DFT results

- scheelite-type LuVO4 (I41/a): r²SCANh theoretical VBM–CBM gap 3.78 eV [experimental value: LuVO4 (I41/amd): band gap = 3.76 eV (optical absorption)]
- Mg<sub>2</sub>Cd<sub>2</sub>Zn<sub>3</sub>S<sub>7</sub> (P1, no. 1): HSE06 cell parameter a 3.964 angstrom, lattice constant b 5.612 angstrom, lattice parameter c 14.37 angstrom
- ordered Mg<sub>0.2</sub>Cd<sub>0.2</sub>Hg<sub>0.6</sub>S (R3m, no. 160), (11-20) surface, 6.2 Å thin film: HSEsol (remark: doubtful: it includes the strain energy of another functional's geometry) specific surface energy 0.41 J/m2
- RbLaSiC4N8 (I-4), neutral C vacancy, 30-atom cell, from the pure elements: HSE06 defect formation enthalpy ΔH<sub>f</sub> 2.92 eV
- Au<sub>2</sub>In (I4/mcm, no. 140), (101) surface, 11.4 Å thin film: r2SCAN specific surface energy 0.78 J/m2
- ZrPd2 (I4/mmm), neutral Zr-on-Pd antisite, 27-atom cell: v2-sregTM near-Fermi-level density of states (DOS, window half-width ≈ 0.4 eV) 0.567 states/eV per atom
- Sn<sub>2</sub>InSbTe<sub>5</sub> (P2<sub>1</sub>, no. 4): r²SCAN+rVV10 cell parameter a 4.324 angstrom, lattice constant b 14.16 angstrom, lattice parameter c 9.976 angstrom
- SbSe<sub>2</sub> (R-3m, no. 166), freestanding sheet, 2 monolayers: r²SCAN+D3(BJ) cleavage energy 0.37 J/m2
- Ti<sub>2</sub>Ta<sub>2</sub>NbRu<sub>5</sub> (P4/mmm, no. 123), Pd atom occupying a Ru lattice site (Pd<sub>Ru</sub>) (13-fold site), 1 out of 20: r2SCAN near-Fermi-level density of states (DOS, window half-width ≈ 0.4 eV) 0.530 states/eV per atom
- Y<sub>3</sub>Rh<sub>2</sub>AuIn<sub>3</sub> (P-62m, no. 189), Cd atom occupying an In lattice site (Cd<sub>In</sub>), 5.56% Cd substitution: PBEsol near-Fermi-level density of states (DOS, window half-width ≈ 0.4 eV) 0.630 states/eV per atom
- La<sub>2</sub>Ru<sub>2</sub>Ga<sub>2</sub>C (C2/m, no. 12), (100) surface, 12.9 Å thin film: PBEsol specific surface energy 1.80 J/m2
- PtPS (P213): r2SCAN near-Fermi-level density of states (DOS, window half-width ≈ 0.4 eV) 0.469 states/eV per atom
- Np4SO3 (Pm-3m): LDA+U magnetization M 2.11 μ_B/atom
- Ta<sub>5</sub>NbC<sub>6</sub> (P-3m1, no. 164), Hf atom occupying a Nb lattice site (Hf<sub>Nb</sub>), 1 out of 4: HSE06 near-Fermi-level density of states (DOS, window half-width ≈ 0.4 eV) 0.245 states/eV per atom
- Mg<sub>3</sub>Nb<sub>6</sub>O<sub>11</sub> (P-3m1, no. 164), W atom occupying a Nb lattice site (W<sub>Nb</sub>), 1 out of 12: vdW-DF-cx theoretical HOMO-LUMO gap 0.000 eV
- ordered Rb<sub>2</sub>S<sub>0.5</sub>Se<sub>0.5</sub> (P4/mmm, no. 123), (101) surface, 9.0 Å thin film: HISS theoretical direct gap E<sub>g</sub>,dir 2.800 eV
- Cu<sub>10</sub>In<sub>5</sub>B<sub>5</sub>As<sub>2</sub>S<sub>18</sub> (P1, no. 1), pair in the far arrangement: LDA theoretical largest gap near E<sub>F</sub> 1.157 eV, theoretical HOMO-LUMO gap 0.000 eV
- HfNi2Si2 (I4/mmm): rev-vdW-DF2 near-Fermi-level density of states (DOS, window half-width ≈ 0.4 eV) 0.535 states/eV per atom
- K<sub>2</sub>NiF<sub>6</sub> (Fm-3m, no. 225), (110) surface, 11.4 Å thin film: HSE06 E<sub>vac</sub> − E<sub>CBM</sub> 5.64 eV
- Sc<sub>2</sub>Zr<sub>6</sub>SO (Fm-3m, no. 225): PBEsol enthalpy of formation -0.93 eV atom⁻¹
- MgHf<sub>2</sub>Ir<sub>3</sub> (P4/mmm, no. 123), (101) surface, 12.0 Å thin film: MS0 near-Fermi-level density of states (DOS, window half-width ≈ 0.2 eV) 0.454 states/eV per atom
- MgYRh (P-62m, no. 189): PET-OMAD-S (machine-learned potential) K<sub>0</sub> 83 GPa
- SrAgSn<sub>6</sub> (P4/mmm, no. 123): PBEsol volume per atom 28.9 Å3/atom
- Ti3MoC3N (R3m): LDA near-Fermi-level density of states (DOS, window half-width ≈ 0.4 eV) 0.366 states/eV per atom
- G-phase MnAl<sub>12</sub>, Cr atom occupying an Al lattice site (Cr<sub>Al</sub>), 1 out of 24: HSEsol degree of spin polarisation around E<sub>F</sub> -17.45 %, maximum local spin moment 3.686 μ_B
- BiIn2SbTe6 (Cm), neutral Cu interstitial, 30-atom cell, from the pure elements: r²SCAN+rVV10+SOC (remark: doubtful: it includes the strain energy of another functional's geometry) defect formation enthalpy ΔH<sub>f</sub> 0.59 eV
- Y4AuCu2Zn (R-3m), (10-10) surface, 5.7 Å film: r²SCAN+SOC near-Fermi-level density of states (DOS, window half-width ≈ 0.2 eV) 0.786 states/eV per atom
- ZrS<sub>2</sub>I<sub>2</sub> (P-1, no. 2): HSE06+SOC theoretical largest gap near E<sub>F</sub> 2.043 eV, theoretical HOMO-LUMO gap 2.043 eV
- Li3LaAs2 (P-3m1), (10-10) surface, 11.2 Å film: HSE12s VBM depth below vacuum 4.22 eV
- CuIn<sub>5</sub> (I4/mcm, no. 140), (100) surface, 3.5 Å thin film: HSE06 theoretical VBM–CBM gap 0.00 eV
- Au3Cu2Ge (P4/mmm), (110) surface, 8.8 Å film: HSE06 theoretical VBM–CBM gap 0.00 eV
- calciotantite (CaTa<sub>4</sub>O<sub>11</sub>), vanadium atom occupying a Ta lattice site (site 2 of 2), 1 out of 8: r²SCAN+D3(BJ) energy of substitution 2.81 eV